First-principles data

* Li₂CeS₃ in Cmmm, orthorhombic: the Bethe-Salpeter equation (on r2SCAN's bands) total oscillator strength of the first bright excitonic transition 0.40 per nm³, exciton singlet–triplet splitting 68.1 meV, S_1 exciton binding energy (BSE) 0.405 eV, energy offset ΔE of the lowest optically bright exciton from the lowest singlet state 59 meV
* CsLiZnS₂ in I4̄m2, tetragonal: the Bethe-Salpeter equation (on r2SCAN's bands) total oscillator strength of the first bright excitonic transition 1.61 per nm³, exciton singlet–triplet splitting 62.9 meV, lowest bright exciton oscillator strength for optimally polarised light 2.4 per nm³, S_1 exciton binding energy (BSE) 0.281 eV, energy offset ΔE of the lowest optically bright exciton from the lowest singlet state 0.000 meV, energy spacing from the lowest singlet exciton (S_1) to the first nondark one 0.000 meV
* KSrCeNbO6 in F-43m: the Bethe-Salpeter equation (on r2SCAN's bands) total oscillator strength of the first bright excitonic transition 1.89 per nm³, exciton singlet–triplet splitting 2.9 meV, lowest bright exciton oscillator strength for optimally polarised light 1.9 per nm³, S_1 exciton binding energy (BSE) 0.846 eV, energy offset ΔE of the lowest optically bright exciton from the lowest singlet state 318 meV
* RbLi2Br3 in Immm: the Bethe-Salpeter equation (on r2SCAN's bands) total oscillator strength of the first bright excitonic transition 2.63 per nm³, exciton singlet–triplet splitting 89.8 meV, S_1 exciton binding energy (BSE) 0.650 eV, energy offset ΔE of the lowest optically bright exciton from the lowest singlet state 0.000 meV
* KSb₄F₁₃ in I4/m, tetragonal: the Bethe-Salpeter equation (on r2SCAN's bands) total oscillator strength of the first bright excitonic transition 8.42 per nm³, exciton singlet–triplet splitting 1270.8 meV, lowest bright exciton oscillator strength for optimally polarised light 12.6 per nm³, S_1 exciton binding energy (BSE) 1.504 eV, energy offset ΔE of the lowest optically bright exciton from the lowest singlet state 115 meV
* bromine monochloride in Cmcm, orthorhombic: the Bethe-Salpeter equation (on r2SCAN's bands) total oscillator strength of the first bright excitonic transition 16.80 per nm³, exciton singlet–triplet splitting 574.9 meV, S_1 exciton binding energy (BSE) 1.302 eV, energy offset ΔE of the lowest optically bright exciton from the lowest singlet state 991 meV
* HfI₂Cl₂ in P2/c, monoclinic: the Bethe-Salpeter equation (on r2SCAN's bands) total oscillator strength of the first bright excitonic transition 0.23 per nm³, exciton singlet–triplet splitting 266.0 meV, S_1 exciton binding energy (BSE) 1.124 eV, energy offset ΔE of the lowest optically bright exciton from the lowest singlet state 141 meV
* CsHBrCl in Ima2: the Bethe-Salpeter equation (on r2SCAN's bands) total oscillator strength of the first bright excitonic transition 1.55 per nm³, exciton singlet–triplet splitting 894.3 meV, lowest bright exciton oscillator strength for optimally polarised light 4.7 per nm³, S_1 exciton binding energy (BSE) 0.936 eV, energy offset ΔE of the lowest optically bright exciton from the lowest singlet state 0.000 meV, energy spacing from the lowest singlet exciton (S_1) to the first nondark one 0.000 meV
* NASICON-type RbTi₂(PO₄)₃: the Bethe-Salpeter equation (on r2SCAN's bands) total oscillator strength of the first bright excitonic transition 0.12 per nm³, exciton singlet–triplet splitting 125.7 meV, lowest bright exciton oscillator strength for optimally polarised light 0.4 per nm³, S_1 exciton binding energy (BSE) 1.241 eV, energy offset ΔE of the lowest optically bright exciton from the lowest singlet state 217 meV, energy spacing from the lowest singlet exciton (S_1) to the first nondark one 84 meV
* SrB₂H₆ in R3m, rhombohedral: the Bethe-Salpeter equation (on r2SCAN's bands) total oscillator strength of the first bright excitonic transition 0.40 per nm³, exciton singlet–triplet splitting 191.5 meV, lowest bright exciton oscillator strength for optimally polarised light 0.6 per nm³, S_1 exciton binding energy (BSE) 1.371 eV, energy offset ΔE of the lowest optically bright exciton from the lowest singlet state 0.000 meV, energy spacing from the lowest singlet exciton (S_1) to the first nondark one 0.000 meV
* sulfuryl chloride in Fdd2, orthorhombic: the Bethe-Salpeter equation (on r2SCAN's bands) total oscillator strength of the first bright excitonic transition 0.40 per nm³, exciton singlet–triplet splitting 592.0 meV, S_1 exciton binding energy (BSE) 2.876 eV, energy offset ΔE of the lowest optically bright exciton from the lowest singlet state 1724 meV
* CaIrO3-type alumina: the Bethe-Salpeter equation (on r2SCAN's bands) total oscillator strength of the first bright excitonic transition 0.98 per nm³, lowest bright exciton oscillator strength for optimally polarised light 3.0 per nm³, S_1 exciton binding energy (BSE) 0.425 eV, energy offset ΔE of the lowest optically bright exciton from the lowest singlet state 0.000 meV, energy spacing from the lowest singlet exciton (S_1) to the first nondark one 0.000 meV [experiment: Al2O3 (R-3c): exciton binding = 0.13 eV (from a model of the critical points, by vacuum ultraviolet spectroscopy)]
* KNa₂Mg₂H₇ in I4/mmm, tetragonal: the Bethe-Salpeter equation (on r2SCAN's bands) total oscillator strength of the first bright excitonic transition 0.47 per nm³, lowest bright exciton oscillator strength for optimally polarised light 0.7 per nm³, S_1 exciton binding energy (BSE) 0.779 eV, energy offset ΔE of the lowest optically bright exciton from the lowest singlet state 0.000 meV, energy spacing from the lowest singlet exciton (S_1) to the first nondark one 0.000 meV
* Cs₂NaSbCl₆ double perovskite: the Bethe-Salpeter equation (on r2SCAN's bands) total oscillator strength of the first bright excitonic transition 2.79 per nm³, exciton singlet–triplet splitting 1039.8 meV, lowest bright exciton oscillator strength for optimally polarised light 2.8 per nm³, S_1 exciton binding energy (BSE) 0.859 eV, energy offset ΔE of the lowest optically bright exciton from the lowest singlet state 0.000 meV, energy spacing from the lowest singlet exciton (S_1) to the first nondark one 0.000 meV
* HgGaCl₄ in P1̄, triclinic: the Bethe-Salpeter equation (on r2SCAN's bands) total oscillator strength of the first bright excitonic transition 1.17 per nm³, exciton singlet–triplet splitting 797.3 meV, S_1 exciton binding energy (BSE) 1.092 eV, energy offset ΔE of the lowest optically bright exciton from the lowest singlet state 0.000 meV
* RbNbBr₆ in F4̄3m, cubic: the Bethe-Salpeter equation (on r2SCAN's bands) total oscillator strength of the first bright excitonic transition 1.11 per nm³, exciton singlet–triplet splitting 234.5 meV, S_1 exciton binding energy (BSE) 1.180 eV, energy offset ΔE of the lowest optically bright exciton from the lowest singlet state 575 meV
* α-PbSnF4 in P4/nmm: the Bethe-Salpeter equation (on r2SCAN's bands) total oscillator strength of the first bright excitonic transition 6.80 per nm³, exciton singlet–triplet splitting 555.1 meV, S_1 exciton binding energy (BSE) 0.658 eV, energy offset ΔE of the lowest optically bright exciton from the lowest singlet state 0.000 meV
* KNa₄Cl₅ in R3̄m, rhombohedral: the Bethe-Salpeter equation (on r2SCAN's bands) total oscillator strength of the first bright excitonic transition 1.51 per nm³, exciton singlet–triplet splitting 108.2 meV, lowest bright exciton oscillator strength for optimally polarised light 2.3 per nm³, S_1 exciton binding energy (BSE) 0.942 eV, energy offset ΔE of the lowest optically bright exciton from the lowest singlet state 0.000 meV, energy spacing from the lowest singlet exciton (S_1) to the first nondark one 0.000 meV
* vacancy-ordered double perovskite cesium hexachlorotitanate: the Bethe-Salpeter equation (on r2SCAN's bands) total oscillator strength of the first bright excitonic transition 0.68 per nm³, exciton singlet–triplet splitting 179.4 meV, S_1 exciton binding energy (BSE) 1.914 eV, energy offset ΔE of the lowest optically bright exciton from the lowest singlet state 413 meV
* KH₄ClF₄ in P4/nbm, tetragonal: the Bethe-Salpeter equation (on r2SCAN's bands) total oscillator strength of the first bright excitonic transition 2.73 per nm³, exciton singlet–triplet splitting 291.0 meV, lowest bright exciton oscillator strength for optimally polarised light 4.1 per nm³, S_1 exciton binding energy (BSE) 2.017 eV, energy offset ΔE of the lowest optically bright exciton from the lowest singlet state 0.000 meV, energy spacing from the lowest singlet exciton (S_1) to the first nondark one 0.000 meV
* RbBiO₂ in C2/c, monoclinic: the Bethe-Salpeter equation (on r2SCAN's bands) total oscillator strength of the first bright excitonic transition 0.14 per nm³, exciton singlet–triplet splitting 249.6 meV, S_1 exciton binding energy (BSE) 0.757 eV, energy offset ΔE of the lowest optically bright exciton from the lowest singlet state 468 meV
* NaLiS in P4/nmm, tetragonal: the Bethe-Salpeter equation (on r2SCAN's bands) total oscillator strength of the first bright excitonic transition 3.26 per nm³, exciton singlet–triplet splitting 57.2 meV, lowest bright exciton oscillator strength for optimally polarised light 4.9 per nm³, S_1 exciton binding energy (BSE) 0.365 eV, energy offset ΔE of the lowest optically bright exciton from the lowest singlet state 0.000 meV, energy spacing from the lowest singlet exciton (S_1) to the first nondark one 0.000 meV
* Al₅AsO₉ in P3̄, trigonal: the Bethe-Salpeter equation (on r2SCAN's bands) total oscillator strength of the first bright excitonic transition 1.44 per nm³, exciton singlet–triplet splitting 928.9 meV, lowest bright exciton oscillator strength for optimally polarised light 2.2 per nm³, S_1 exciton binding energy (BSE) 1.029 eV, energy offset ΔE of the lowest optically bright exciton from the lowest singlet state 0.000 meV, energy spacing from the lowest singlet exciton (S_1) to the first nondark one 0.000 meV
* cubic double perovskite Cs₂KInCl₆: the Bethe-Salpeter equation (on r2SCAN's bands) total oscillator strength of the first bright excitonic transition 1.63 per nm³, exciton singlet–triplet splitting 210.4 meV, lowest bright exciton oscillator strength for optimally polarised light 1.6 per nm³, S_1 exciton binding energy (BSE) 1.503 eV, energy offset ΔE of the lowest optically bright exciton from the lowest singlet state 430 meV, energy spacing from the lowest singlet exciton (S_1) to the first nondark one 430 meV